Calculated properties

| formula | symmetry | case | expt. | functional | remark | result |
|---|---|---|---|---|---|---|
| monoclinic GeSiN2O | #4 | - | - | GW (G0W0 from PBEsol) | - | calculated minimum direct band gap 5.834 eV |
| LiSr2Co3O6 | Fmmm | - | - | PBE+U | - | cell length a 8.088 Å; unit cell dimension b 10.96 Å; c 13.61 Å |
| trigonal yttrium oxysulfide | - | ε_biax = -1% in the (11-20) plane | - | LDA | - | electron effective mass 0.67 m_e |
| rhombohedral Al2NP | #160 | - | - | MACE-MPA-0+D3(BJ) (machine-learned potential) | - | elastic constant C44 52.39 GPa |
| KNbS3 | R3m | - | - | PBE | without LO-TO splitting | maximum zone-center phonon frequency (no LO-TO splitting) 391 1/cm |
| trigonal Pr2CN2O2 | #164 | ε_[11-20] = +0.75%, uniaxial | unstrained Pr2CN2O2 (P-3m1): a = 3.914, c = 8.332 Å (powder X-ray diffraction) | PBEsol | - | cell length a 3.854 Å; c 8.202 Å; crystal density 5.542 g cm⁻³; mean nearest-neighbour distance 1.851 Å; shortest Pr nearest-neighbour distance 2.312 Å; distance from praseodymium to the furthest atom in its first coordination sphere 2.319 Å |
| Ca2ZnO3 | P-6m2 | - | - | r2SCAN | - | V/N 14.9 Å³/atom |
| monoclinic In2Na2GeS6 | #9 | ε_[100] = +1.5%, uniaxial | unstrained In2Na2GeS6 (Cc): band gap = 3.17 eV (powder, 298 K, UV-vis diffuse reflectance) | LDA | - | calculated minimum direct band gap 2.015 eV |